Simulation summary

r²SCAN+rVV10 gives orthorhombic SO2 (sulfur dioxide) [Aea2] a root-mean-square displacement of S along one axis at 0 K of 0.070 Å and a root-mean-square displacement of O along one axis at 0 K of 0.090 Å.

r²SCAN with HSE06 band edges gives S(O) in orthorhombic strontium niobium oxide (SrNb2O4) [Pbcm] (4d site at (0.49, 0.65, 0.25), at the chemical potential limit giving the lowest defect formation energy) a defect formation energy E^f for a mid-gap Fermi level of 0.64 eV.

DFT-r2SCAN gives orthorhombic LiO5TeV [P212121] a square root of the a-axis mean-square displacement of Te at 298 K of 0.084 Å, an rms vibrational amplitude of Te in the b direction at 298 K of 0.079 Å, a √⟨u_c²⟩ of Te at 298 K of 0.079 Å, a square root of the a-axis mean-square displacement of O at 298 K of 0.112 Å, an rms vibrational amplitude of O in the b direction at 298 K of 0.115 Å and a √⟨u_c²⟩ of O at 298 K of 0.104 Å.

When EuPd2P2 (I4/mmm) is measured, the Néel temperature is 18.2 K (from magnetisation and resistivity, on a single crystal) and the Curie-Weiss temperature is -30 K (give or take 3, from the magnetic susceptibility, on a single crystal). r²SCAN+U predicts that tetragonal europium palladium phosphide (EuPd2P2) [I4/mmm] has a Néel point of 13 K, a molecular-field ordering temperature of 22 K, a Curie–Weiss temperature of -25 K and a total magnon bandwidth W_mag of 2.2 meV.

r²SCAN + spin-orbit coupling predicts that tetragonal LaCr4Al8 intermetallic [I4/mmm] has a local orbital moment on Cr for spin quantisation along the c axis of -0.007 Bohr magnetons and a m_orb(Cr) for M ∥ a of -0.010 Bohr magnetons.

Measurements on CuAlSe2 (I-42d) find a band gap of 2.7 eV (chalcopyrite, 298 K). G0W0 and the Wannier-Mott model, for the lowest exciton, which may be dark or indirect gives chalcopyrite copper aluminum diselenide [I-42d] (using the r²SCAN-relaxed structure) (remark: with the binding by the Wannier–Mott model) a calculated optical band gap of 2.41 eV.

DFT-r2SCAN gives monoclinic PdAu2 intermetallic [C2/m] a minimum principal-axis bare plasma energy ħω_p,min of 6.28 eV.

DFT-r2SCAN predicts that trigonal Y2Rh3PtIn2 intermetallic [P3m1] has a principal EFG component Vzz at the Pt site of -8.58 ×10²¹ V/m² and an asymmetry parameter of the electric field gradient at Pt of 0.00.

r²SCAN with HSE06 band edges gives Cl(O) in ilmenite-type zinc metastannate [R-3] (under the most favorable growth conditions for the defect) (remark: further charges may be stable) a charge-state +1 formation energy (EF at the VB maximum) of -1.21 eV.

r²SCAN + spin-orbit coupling gives orthorhombic AsCuS4Sn [Imma] (remark: The undoped crystal's own electrons and holes change the coefficient by 10 μV/K or more up to 10¹⁸ per cm³ at 300 K, up to 10¹⁹ at 600 K and up to 10²⁰ at 900 K, and the second set's often at heavier doping and lower temperature too. Those values, of which some even have their sign reversed, hang on the gap, and on giving electrons and holes the same relaxation time. r2SCAN usually makes a gap too narrow. HSE06 gives these bands a gap of 0.66 eV) a Seebeck coefficient Sb of the undoped material at room temperature of -50 uV/K.

DFT-r2SCAN gives tetragonal FeAuAl2 intermetallic [P4/mmm] a max. magnon speed of 170 km s⁻¹.

DFT-r2SCAN predicts that the Mössbauer signal from 197Au nuclei in orthorhombic Sc2PtAu intermetallic [Amm2] has a nuclear quadrupole splitting of Au of 2.40 mm/s, a principal EFG component Vzz at the Au site of 20.7 ×10²¹ V/m² and an asymmetry parameter of the electric field gradient at Au of 0.77.